Simulation summary

Formula & Space group & experiment & Theory & Cell volume per atom [A^3/atom] \\
\hline
cubic boron monoarsenide & F-43m & volume = 13.63 Å³/atom (diffraction) & DFT (PBEsol) & 13.6 \\
Ga$_3$PAs$_2$ & P3m1 & - & PET-MAD-S 1.6 (machine-learned potential) & 21.9 \\
CoAgAl2 & P4/mmm & - & DFT (PBEsol) & 13.6 \\
GeBi2Te4 & R-3m & volume = 29.61 Å³/atom (diffraction) & DFT (LDA) & 31.1 \\
Na$_4$MgTe$_2$BrCl & I4mm & - & PET-MAD-S 1.6 (machine-learned potential) & 26.3 \\
Ta$_3$Pb$_3$Se$_4$S$_2$ & P321 & - & PET-OMat-S (machine-learned potential) & 24.0 \\
Fe2CuPdN & P4/mmm & - & SevenNet-l3i5 (machine-learned potential) & 11.5 \\
Al$_5$Ga$_3$C$_2$O$_8$ & P1 & - & DFT (PBEsol) & 12.9 \\
HfZrNbN$_3$ & Imm2 & - & DFT (PBE) & 11.5 \\
carborundum (SiC) & Ama2 & SiC (24-layer polytype, R3m): volume = 10.37 Å³/atom (diffraction) & DFT (PBEsol) & 11.1 \\
Ta$_3$S$_4$ & C2/m & - & MACE-MPA-0 (machine-learned potential) & 17.4 \\
NiAgCu2 & P3m1 & - & DFT (r2SCAN) & 12.7 \\
Lu$_2$YN$_3$ & Immm & - & DFT (r2SCAN) & 13.7 \\
Si5Ge2C & P-42m & - & DFT (PBEsol) & 17.7 \\
alpha-tellurium(IV) oxide & P4$_1$2$_1$2 & volume = 14.70 Å³/atom (diffraction) & DFT (PBEsol) & 14.4 \\
Cd4S2TeSe & Pm & - & PET-MAD-S 1.6+D3(BJ) (machine-learned potential) & 28.0 \\
Zr$_3$Se$_2$S$_4$ & P-1 & - & PBE+D3(BJ) & 22.6 \\
InGaPAs & Pmm2 & - & optB88-vdW & 25.0 \\
NbMoW & P-3m1 & - & DFT (LDA) & 15.9 \\
Ta$_3$Nb$_3$C$_2$N & P3 & - & DFT (r2SCAN) & 13.7 \\
LaYTa2O8 & Cm & - & SevenNet-0 (machine-learned potential) & 16.3 \\
Ti3Co3Si2Ge & P-6 & - & DFT (PBEsol) & 12.8 \\
WC-type tantalum(IV) carbide & P-6m2 & TaC (Fm-3m): volume = 11.04 Å³/atom (diffraction) & DFT (LDA) & 11.1 \\
YScInN3 & Imm2 & - & PET-MAD-S 1.6 (machine-learned potential) & 12.9 \\